| compound | space group | case | theory | remark | result | observed |
|---|---|---|---|---|---|---|
| wolframite TaInO4 | - | +0.5% isotropic strain within the (001) plane | HSE06 | - | a 4.864 angstrom; cell parameter along the b axis 5.833 angstrom; length of lattice vector c 5.145 angstrom; density 8.188 g/cm3; average nearest-neighbor distance 1.963 angstrom; minimum first-shell coordination distance d_min of O 1.892 angstrom | TaInO4 (wolframite, P2/c): a = 4.826, b = 5.775, c = 5.155 Å (powder XRD, on the paper's own axes) |
| IrCo7Ti8 | I4/mmm | at a pressure of 4 GPa | HSE06 | - | electronic DOS in a window of about ±0.4 eV centered on the Fermi energy 0.394 states/eV per atom; spin polarization P close to the Fermi level 59.95 %; maximum site-projected spin moment 1.755 Bohr magnetons | - |
| Cs2PbF2Cl4 | I4/mmm | - | HSE06 | doubtful | reciprocal of the direction-averaged inverse hole effective mass 1.566 m0 | - |
| La4AsSe2S | Fmmm | - | SevenNet-l3i5 (machine-learned potential) | - | frequency of the lowest Γ-point optical mode (negative values denote imaginary frequencies) 50.36 cm-1 | - |
| ordered LuTe0.5S0.5 | R-3m | - | PET-OMat-S (machine-learned potential) | - | cell volume per atom 23.4 Å³/atom | - |
| NbTaGe | I4/mmm | - | r2SCAN | - | a 3.819 angstrom; length of lattice vector c 14.24 angstrom; density 11.08 g/cm3; average nearest-neighbor distance 2.668 angstrom | - |
| Pt2Co | I41/amd | ferromagnetic | r2SCAN | - | formation energy per atom -0.14 eV per atom | - |
| CsScS2 | R-3m | - | AK13 | - | electron band mass 1.06 m0 | - |
| ordered CaCd0.5Zn0.5Se2 | I-42m | - | vdW-DF2 | - | cell volume per atom 32.9 Å³/atom | - |
| ordered Cd0.6Mg0.4Te | R3m | - | r2SCAN | - | electron band mass 0.13 m0 | - |
| Bi2Sb2Se3Te3 | P2/m | - | r2SCAN+D3(BJ) | - | a 7.250 angstrom; cell parameter along the b axis 4.209 angstrom; length of lattice vector c 10.36 angstrom; density 6.890 g/cm3; average nearest-neighbor distance 2.914 angstrom; interaxial angle β in the conventional cell 102.5 deg | - |
| H4MnAs3NS6 | R3 | +2.25% isotropic strain within the (0001) plane | HSE06 | - | maximum site-projected spin moment 4.569 Bohr magnetons; E_strain 3.346 meV per atom; mean biaxial stress (tension positive) 1.193 GPa | - |
| CuCo | P-6m2 | at a pressure of 2 GPa | PBEsol | - | cell volume per atom 10.8 Å³/atom | - |
| GeO2 | C2/m | - | DD-r2SCANH | - | theoretical minimum direct energy gap 9.024 eV | GeO2 (rutile, P42/mnm): band gap 4.68 eV |
| GaAgZr | P63/mmc | - | r2SCAN | - | density 8.135 g/cm3; average nearest-neighbor distance 2.745 angstrom; a 4.505 angstrom; length of lattice vector c 6.244 angstrom; avg. NN distance at the Ag site (3 neighbors) 2.601 angstrom | - |
| InGa4AlP6 | Pmm2 | - | r2SCAN | - | cell volume per atom 21.1 Å³/atom | - |
| Cu4Cd2SnSiS2Se6 | Cm | +3% uniaxial strain along [001] | r2SCAN0 | - | theoretical minimum direct energy gap 2.019 eV | - |
| TaVSe4 | P2/c | - | PBEsol+DMFT | - | largest long-lived d-shell local moment in the paramagnetic state 1.191 Bohr magnetons; instantaneous d-shell moment (maximum over sites) 2.168 Bohr magnetons; quasiparticle mass enhancement 1.973 | - |
| MgLi2I4 | Imma | - | PET-MAD-S 1.6 (machine-learned potential) | - | Hill-averaged shear modulus G_H 13.86 GPa; VRH Young's modulus 34.29 GPa; maximum zone-centre vibrational frequency of the computational cell 294.0 cm-1; energy difference ΔE with respect to the Cmmm ordered configuration 59.66 meV per atom; Poisson's ratio (Hill) 0.237; polycrystalline longitudinal sound velocity 3.068 km s⁻¹ | - |
| Ba2NiAg3Si2 | P3m1 | at 2 GPa | HSEsol+SOC | - | theoretical band gap 0.00 eV | - |
| Ge | P6/mmm | - | r2SCAN | - | electronic DOS in a window of about ±0.2 eV centered on the Fermi energy 0.381 states/eV per atom; average Fermi velocity 15.80 10⁵ m/s | - |
| ZnCuPdSr | R3m | - | MACE-MPA-0 (machine-learned potential) | without LO-TO splitting | highest optical phonon frequency at Γ 184 cm-1 | - |
| SnWTe4 | Cm | - | r2SCAN+rVV10 | - | density 7.810 g/cm3; average nearest-neighbor distance 2.769 angstrom; a 13.16 angstrom; cell parameter along the b axis 3.694 angstrom; length of lattice vector c 7.267 angstrom; interaxial angle β in the conventional cell 101.9 deg | - |
| PuSe2 | P4/nmm | +1.5% isotropic strain within the (001) plane | PBEsol+SOC | - | theoretical band gap 0.00 eV | - |
| NbMoTi2O8 | C222 | -4.5% biaxial strain in the (001) plane, other dimensions held | r2SCAN | - | average nearest-neighbor distance 1.915 angstrom; minimum first-shell coordination distance d_min of Nb 1.906 angstrom; first-shell Nb bond distance (max.) 2.012 angstrom | - |
| SO3 | P-421c | - | r2SCAN+rVV10 | - | electron band mass 0.76 m0 | - |
| ordered Mg2Sn0.25Si0.75O4 | Pm | - | HSE06+BSE | - | lowest direct exciton binding energy 1.103 eV; spectral position of the lowest-energy bright exciton 4.400 eV; strong-absorption onset (α = 10 μm⁻¹) 4.350 eV; R(589 nm) 8.058 %; index of refraction n for 589 nm light 1.793 | - |
| AgSe | I4/m | under uniaxial strain of -2.4% in the [001] direction | r2SCAN | - | electronic DOS in a window of about ±0.2 eV centered on the Fermi energy 0.329 states/eV per atom; E_strain 5.562 meV per atom; stress along the uniaxial loading direction (positive for tension) -3.111 GPa | - |
| InCoFe | P3m1 | - | RPA@PBEsol | doubtful: it includes the strain energy of another functional's geometry | formation energy per atom 0.15 eV per atom | - |
| AgNb | P4/nmm | - | r2SCAN | - | formation energy per atom 0.25 eV per atom | - |
| InZnPt2Mg2 | P-4m2 | at a pressure of 2 GPa | LDA | - | theoretical band gap 0.00 eV | - |
| RhHfGe | Pnma | - | PET-OMAD-S (machine-learned potential) | - | cell volume per atom 16.1 Å³/atom | - |